Simulation summary

Compound; Symmetry; Case; Functional; Remark; Result; lab value
BaTeF6; Fdd2; +2% uniaxial strain along [010]; DFT (PBEsol); -; CBM effective mass 3.62 mₑ; -
trigonal TiSn2S6; P-3m1; under biaxial strain of -1.6% in the (0001) plane; CHGNet 0.3.0+D3(BJ) (machine-learned potential); -; "E_strained − E_unstrained 3.787 meV per atom; average in-plane stress (σ_xx + σ_yy)/2 (tensile > 0) -1.672 GPa"; -
monoclinic TaNbN2; C2/m; +3% (001) biaxial strain, out-of-plane dimension fixed; rSCAN; -; mean density of states in a window of roughly ±0.2 eV centred on E_F 0.172 states/eV per atom; -
rhombohedral AuAlAsI; R3m; under biaxial strain of +1.6% in the (0001) plane; DFT (PBE); -; "length of lattice vector a 4.248 Å; unit-cell parameter c 22.30 Å; D_calc 6.086 g cm⁻³; ⟨d_NN⟩ 2.516 Å; min. Au–1NN distance 2.418 Å; maximum first-shell Au–neighbour separation r_max 2.418 Å"; -
GeC4Si3; P3m1; -; revPBE; -; calculated E_g (direct) 2.676 eV; -
monoclinic WP2; C2/m; under biaxial strain of -0.5% in the (010) plane; DFT (PBEsol); -; "maximum first-shell W–neighbour separation r_max 3.161 Å; ε_zz (z normal to the (010) plane) 0.312 %"; -
rhombohedral FePd; R-3m; -; r2SCAN meta-GGA; -; "mean density of states in a window of roughly ±0.2 eV centred on E_F 0.854 states/eV per atom; ⟨v_F⟩ 3.973 10⁵ m/s; spin polarisation near the Fermi level -68.64 %; maximum site-projected spin moment 3.225 μ_B"; FePd (P4/mmm): ordered moment 3.01 μB (for Fe, extrapolated from room temperature to 0 K, by neutron diffraction)
tetragonal Sn3Si; P-4m2; uniaxial ε_[110] = +1.6%, ε_⊥ = 0; MS2; -; "E_strained − E_unstrained 1.877 meV per atom; tension-positive uniaxial stress 1.240 GPa"; -
Ge3Si3N8; R3; -; DFT-LDA; doubtful; directional harmonic mean hole mass ⟨1/m_h*⟩⁻¹ 1.504 mₑ; -
tetragonal NiAu2O4; I41/a; -; PET-OMAD-S (machine-learned potential); -; wavenumber of the lowest-lying optical phonon at the Brillouin zone centre (negative if imaginary) 104.9 cm-1; -
orthorhombic perovskite BaPbO3; -; -; MACE-MPA-0 (machine-learned potential); -; average volume per atom 16.4 A^3/atom; volume 15.44 Å³/atom (diffraction)
orthorhombic Cr2MoO9; Cmmm; -; MACE-MPA-0 (machine-learned potential); without LO-TO splitting; highest-frequency Γ mode without LO–TO splitting 689 cm-1; -
monoclinic SrZrNi4P4; C2/m; P = 3 GPa; DFT (PBEsol); -; average volume per atom 13.4 A^3/atom; -
rhombohedral BiSbTe3; R3m; -; PBE+D3(BJ); -; wavenumber of the lowest-lying optical phonon at the Brillouin zone centre (negative if imaginary) 46.43 cm-1; -
tetragonal ZrTaC2; P4/mmm; -; r2SCAN meta-GGA; -; formation energy -0.90 eV per atom; -
Na2H8AsPO10; Pm; -; LAK; doubtful; directional harmonic mean hole mass ⟨1/m_h*⟩⁻¹ 7.781 mₑ; -
tetragonal Pd3Ni4Ge4Si; I4mm; +2% (001) biaxial strain, out-of-plane dimension fixed; r2SCAN meta-GGA; -; "⟨d_NN⟩ 2.431 Å; min. Pd–1NN distance 2.415 Å; maximum first-shell Pd–neighbour separation r_max 2.780 Å"; -
trigonal Se; P3121; -; DFT-LDA; -; average volume per atom 23.5 A^3/atom; volume 26.10 Å³/atom (diffraction)
γ-CuCl; -; uniaxial ε_[001] = +2%, ε_⊥ = 0; GFN1-xTB (tight binding); -; wavenumber of the lowest-lying optical phonon at the Brillouin zone centre (negative if imaginary) 210.5 cm-1; -
Ba2CaOsO6; Fm-3m; -; DFT (PBEsol); not the ground state; "mean density of states in a window of roughly ±0.2 eV centred on E_F 0.521 states/eV per atom; spin polarisation near the Fermi level 62.54 %; maximum site-projected spin moment 1.074 μ_B"; -
Ba2BiTaO6; P4/mmm; -; DFT (PBE); -; average volume per atom 16.2 A^3/atom; -
monoclinic Sn4S5Se3; Pm; Pm ordering, 46% unlike pairs; r²SCAN+D3(BJ); -; formation energy -0.52 eV per atom; -
half-Heusler ScNiSb; -; -; DFT (PBEsol); -; calculated energy band gap 0.28 eV; band gap 0.38 eV (Arrhenius fit of resistivity)
rhombohedral PtAuIn2Ge2; R-3m; -0.8% axial strain in the [11-20] direction; DFT (PBE); -; "unit-cell parameter c 24.02 Å; D_calc 9.640 g cm⁻³; ⟨d_NN⟩ 2.722 Å; min. In–1NN distance 2.766 Å; maximum first-shell In–neighbour separation r_max 3.560 Å; average transverse strain 0.383 %"; -